Simulation summary

Crystal & Space group & System & Theory & Remark & Volume [Å³/atom] & expt. \\
\hline
V2MoTe6 & P-6m2 & - & r²SCAN+rVV10 & - & 26.9 & - \\
C10H8As3O6Nb & C2, monoclinic & - & HSE06+D3 & - & 14.2 & - \\
KFeSe2 & C2/c, monoclinic & (001) biaxial strain, ε = -1.5% & DFT-PBEsol & - & 25.0 & - \\
Ga3Cu3SeS5 & P31m, trigonal & - & hybrid DFT (HSE06) & - & 17.6 & - \\
CuNiS2 & P63/mmc, hexagonal & - & DFT-PBEsol & - & 15.9 & - \\
C4H6Cl10Si4 & P-1, triclinic & - & r²SCAN+D3(BJ) & - & 18.6 & volume = 18.94 Å³/atom (293 K, diffraction) \\
In7N3Sb2As2 & P1, triclinic & at 0.5 GPa & PET-MAD-S 1.6 (machine-learned potential) & - & 23.1 & - \\
V5Ru3 & P4/mmm, tetragonal & - & DFT (r2SCAN) & - & 13.2 & - \\
Ni4Pt4Cu & I4/mmm, tetragonal & (110) biaxial strain, ε = +3% & DFT-PBEsol & - & 13.0 & - \\
Ru3Ni3Ge2Si2 & Cm & - & DFT (r2SCAN) & - & 13.7 & - \\
In3BN4 & R-3m, rhombohedral & at 6 GPa & DFT (r2SCAN) & - & 10.6 & - \\
AlIn2Sb3 & Imm2, orthorhombic & -1% axial strain in the [100] direction & DFT (r2SCAN) & - & 26.6 & - \\
WPtGe & Pnma, orthorhombic & - & r²SCAN+SOC & doubtful: the cell's symmetry or starting geometry may have kept it from a lower structure & 15.2 & - \\
Ca4Ni4Ga & C2/m, monoclinic & - & DFT (r2SCAN) & - & 20.2 & - \\
Zn2Ge2As3P & C2, monoclinic & - & DFT (r2SCAN) & - & 21.8 & - \\
CaIrPb2 & Cmcm & +2% biaxial strain in the (001) plane & PET-OMAD-S (machine-learned potential) & - & 24.1 & - \\
TaW3Se8 & Pmm2, orthorhombic & - & rev-vdW-DF2 & - & 20.9 & - \\
Rb2FeF5 & P4/mmm, tetragonal & - & DFT-PBEsol & - & 18.9 & Rb2FeF5 (Pnma): volume = 16.48 Å³/atom (diffraction) \\
Co4Al3Ni & Immm & - & DFT (r2SCAN) & - & 11.6 & - \\
Mg2Cd5STe6 & Cm, monoclinic & +1% axial strain in the [010] direction & DFT (r2SCAN) & - & 33.2 & - \\
CClN & I4mm, tetragonal & at 3 GPa & r²SCAN+rVV10 & - & 18.3 & CClN (Pmmn) at ambient pressure: volume = 21.63 Å³/atom (diffraction) \\
CF4 & C2/c & at 8 GPa & PET-OMat-S+D3(BJ) (machine-learned potential) & - & 9.6 & - \\
Cu2HgSnS2Se2 & C2, monoclinic & - & DFT-PBEsol & - & 22.4 & - \\
ZnSc2SnO6 & R3, rhombohedral & - & SevenNet-l3i5 (machine-learned potential) & - & 12.0 & - \\